First-principles data

According to r2SCAN, α-cesium tin iodide (-2% uniaxial strain parallel to [001]) has an average volume per atom of 48 Å³ per atom. Measurements on unstrained CsSnI3 (Pnma) find a volume of 43.59 Å³/atom (300 K, diffraction). According to optB88-vdW, MgZn₃O₄ (magnesium zinc oxide) (space group P3m1) has an average volume per atom of 12 Å³ per atom. According to optB86b-vdW, Ga2AsBi (space group P-4m2) has an average volume per atom of 23 Å³ per atom. According to PBEsol, bismuth oxyselenide (space group I4/mmm) has an average volume per atom of 18 Å³ per atom. In the lab, it shows a volume of 18.49 Å³/atom (diffraction).